DFT results

* CsAuS₂ (P4/mbm): DFT-PBEsol incompressibility 26 GPa
* BeZn₂Te₃ (Cmc2₁): PET-OMat-S+D3(BJ) (machine-learned potential) E_form -0.36 eV per atom
* Fe3Ge (Fm-3m), +3% biaxial strain in the (110) plane: DFT-HSE06 computed VBM–CBM gap 0.00 eV
* YAgCu (I4mm): DFT-r2SCAN average DOS within approximately ±0.2 eV of the Fermi level 0.389 states/eV per atom, average vF 5.943 10⁵ m/s, Drude plasma energy ħω_p averaged over directions 4.692 eV, basal-plane Drude plasma energy ħω_p 4.940 eV, Drude plasma energy ħω_p along the c axis 4.151 eV, orientationally averaged ρλ figure of merit 15.21 10⁻¹⁶ Ω m²
* Rb₂SiSe₃ (P-1): DFT-r2SCAN E_form -1.15 eV per atom
* Ca₃Tl₃SeS₂Cl₃ (Cm), uniaxially strained by +2% along [100], zero transverse strain: DD-r²SCANH computed VBM–CBM gap 3.99 eV
* Na₂H₂ClF₃ (Pm), +1.5% (001) biaxial strain: DFT-HSE06 (remark: without LO-TO splitting) highest Γ-point phonon frequency 2496 cm-1
* BiSb₃Te₄S₂ (Pm): r²SCAN+D4 (remark: doubtful: it includes the strain energy of another functional's geometry) E_form -0.24 eV per atom
* NbNiSi (Imma): SevenNet-l3i5 (machine-learned potential) lowest optical-branch frequency at the BZ center (negative for an imaginary mode) 126.5 cm-1
* zinc-blende MgSe (F-43m), -1.2% biaxial strain in the (001) plane: DFT-PBEsol volume per atom 26.0 Å^3/atom
* MgZn3S2Te2 (C2): DFT-r2SCAN computed Eg^dir 2.212 eV
* Cd₃ZnSe₃Te (Cm), uniaxial strain ∥ [100]: +0.75%: DD-RSH-CAM computed VBM–CBM gap 1.69 eV
* barium zinc oxysulfide (Cmcm): DFT-PBEsol volume per atom 18.9 Å^3/atom [experiment: volume 19.47 Å³/atom (240 K, diffraction)]
* Sc₃RuPt₂ (C2/m): DFT-PBEsol (remark: doubtful: the cells may differ in a second way, such as a distortion that only some of them made, so their differences needn't come from the stated change) average DOS within approximately ±0.4 eV of the Fermi level 0.531 states/eV per atom
* BaPt₂Zn₂ (I4/mmm), under 1 GPa pressure: DFT-r2SCAN (remark: without LO-TO splitting) highest Γ-point phonon frequency 172 cm-1
* VNb2Mo5 (I4/mmm): PET-OMAD-S (machine-learned potential) elastic stiffness coefficient c44 54.25 GPa, VRH Poisson's ratio 0.353, polycrystalline P-wave velocity 5.745 km/s, speed of sound (shear waves, polycrystal) 2.734 km/s, Debye temperature ΘD from the average sound velocity 367.1 K
* Na2Li4AcScP4 (C2/m): DFT-PBEsol E_form -0.83 eV per atom
* Zr2S2SeTe (P3m1), +1% biaxial strain in the (0001) plane: r²SCAN+D3(BJ) average DOS within approximately ±0.2 eV of the Fermi level 0.224 states/eV per atom, E(ε) − E(0) 1.677 meV per atom, average in-plane stress (σxx + σyy)/2 (tensile > 0) 1.199 GPa
* Ti₆C₅ (C2/m): MACE-MPA-0 (machine-learned potential) modulus of rigidity (Hill average) 160.6 GPa, Young's modulus E in the Hill approximation 389.0 GPa, VRH Poisson's ratio 0.211, polycrystalline P-wave velocity 9.659 km/s, speed of sound (shear waves, polycrystal) 5.847 km/s, Debye temperature ΘD from the average sound velocity 861.0 K
* B19 TiPd: DFT-PBEsol lowest optical-branch frequency at the BZ center (negative for an imaginary mode) 79.24 cm-1
* Cu₅Ga (Cmmm), +1% (001) biaxial strain: DFT-PBEsol average DOS within approximately ±0.2 eV of the Fermi level 0.325 states/eV per atom, E(ε) − E(0) 1.354 meV per atom, average in-plane stress (σxx + σyy)/2 (tensile > 0) 1.536 GPa
* Cs₂Cd₂BrCl₅ (Cm): evGW0@r²SCAN computed Eg^dir 5.687 eV
* Sc₂InAlN₄ (C2/m): PET-OMat-S (machine-learned potential) (remark: without LO-TO splitting) highest Γ-point phonon frequency 630 cm-1
* Sc₆O (P-31m), under 1 GPa pressure: DFT-HSE06 average DOS within approximately ±0.2 eV of the Fermi level 1.065 states/eV per atom
* NbMoGe₂Si₂ (Amm2): DFT-HSE06 volume per atom 14.6 Å^3/atom
* ZrPtAl (P6₃/mmc): DFT (LDA) (remark: doubtful: it includes the strain energy of another functional's geometry) E_form -0.97 eV per atom
* Na₂HfCl₂Br₄ (C2/m): DFT-r2SCAN lowest optical-branch frequency at the BZ center (negative for an imaginary mode) 30.91 cm-1, average high-frequency dielectric constant 2.980, static refractive index n(0) averaged over directions 1.726
* Cs₂Ac₂SeS₃ (Pm), uniaxial strain ∥ [100]: +0.8%: DFT-PBEsol εs 12.5
* V₂GaC (R3m): PET-OMat-S (machine-learned potential) modulus of rigidity (Hill average) 118.0 GPa, Young's modulus E in the Hill approximation 284.9 GPa, elastic stiffness coefficient c11 312.0 GPa, elastic stiffness coefficient c12 69.50 GPa, elastic stiffness coefficient c13 103.2 GPa, elastic stiffness coefficient c33 286.2 GPa
* zirconium orthogermanate (Cmmm), +3% (001) biaxial strain: DD-PBE0 computed VBM–CBM gap 3.43 eV
* NaInSe₂ (P-3m1): MS2 computed Eg^dir 1.747 eV
* pyrochlore-type scandium pyrosilicate, under 2 GPa pressure: DFT-HSE06 computed Eg^dir 5.811 eV